Simulation summary

formula & symmetry & case & method & remark & result & experiment \\
\hline
Ta3TeSe5 & Cm & - & r2SCAN+D3(BJ) & - & average DOS within approximately ±0.4 eV of the Fermi level 0.356 states/eV per atom; G$_{Hill}$ 27.07 GPa; Young's modulus E in the Hill approximation 66.53 GPa; ΔH$_{mix}$ relative to TaTe$_{2}$ (C2/m) and TaSe$_{2}$ (C2/m) 0.474 meV per atom; Poisson's ratio from the Hill-averaged bulk and shear moduli 0.229 & - \\
BeZn$_{2}$STe$_{2}$ & P6$_{3}$mc, hexagonal & Cl$_{\mathrm{S}}$ defect, site fraction 1/8 & r2SCAN+rVV10 & doubtful: the moment doesn't fit the electron count, so bands are partly filled on this k-mesh & total spin moment per cell 0.556 μB; maximum site-projected spin moment 0.037 μB & - \\
In$_{2}$Ga$_{2}$AlSb$_{5}$ & I$\bar{4}$m2, tetragonal & (100)-oriented surface, 6.7 Å thick film & HSE06 hybrid DFT & - & VBM depth below vacuum 4.94 eV & - \\
Zr$_{6}$FeAl$_{2}$ & P$\bar{6}$2m, hexagonal & Al$_{\mathrm{Zr}}$ (q = 0) defect (14-fold site), 27-atom supercell, elemental reference states & GGA-PBEsol & - & defect formation enthalpy ΔH$_{f}$ -0.31 eV & - \\
Ti$_{2}$NbGe$_{2}$ & P4/mbm, tetragonal & V$_{\mathrm{Ge}}$ (q = 0) defect, 40-atom supercell, elemental reference states & GGA-PBEsol & - & defect formation enthalpy ΔH$_{f}$ 3.38 eV & - \\
Ru$_{3}$B & Cmcm, orthorhombic & (110)-oriented surface, 8.0 Å thick film & GGA-PBEsol & - & average DOS within approximately ±0.2 eV of the Fermi level 1.069 states/eV per atom & - \\
MoCo$_{2}$Al & Fm$\bar{3}$m, cubic & - & PET-OMat-S (machine-learned potential) & - & formation energy from the elements -0.20 eV/atom & - \\
In$_{3}$GaScAlP$_{6}$ & C2, monoclinic & - & PET-OMAD-S (machine-learned potential) & - & compression modulus 70 GPa & - \\
barium orthovanadate (Ba$_{3}$V$_{2}$O$_{8}$) & R$\bar{3}$m, rhombohedral & - & vdW-DF-cx & - & calculated widest band gap in the vicinity of the Fermi level 3.787 eV; calculated energy gap between occupied and unoccupied states 3.787 eV & band gap = 3.8 eV (powder, diffuse reflectance) \\
VPd$_{3}$ & P6$_{3}$/mmc, hexagonal & - & MEAM (force field) & - & compression modulus 220 GPa & VPd3 (I4/mmm): bulk modulus = 180.3 GPa (ultrasonic sound velocities at 10 MHz) \\
W$_{2}$Ru$_{2}$Cu$_{3}$Ni & Fmmm, orthorhombic & - & r2SCAN meta-GGA & - & a 7.127 Å; length of lattice vector b 7.343 Å; unit-cell parameter c 7.952 Å; volumetric mass density 13.07 g/cc; average nearest-neighbor distance 2.558 Å; average distance from Ru to its 12 nearest neighbors 2.645 Å & - \\
KMoPO$_{5}$Cl & P4/nmm, tetragonal & (100)-oriented surface, 9.7 Å thick film & HSE06 hybrid DFT & - & electron affinity 3.92 eV & - \\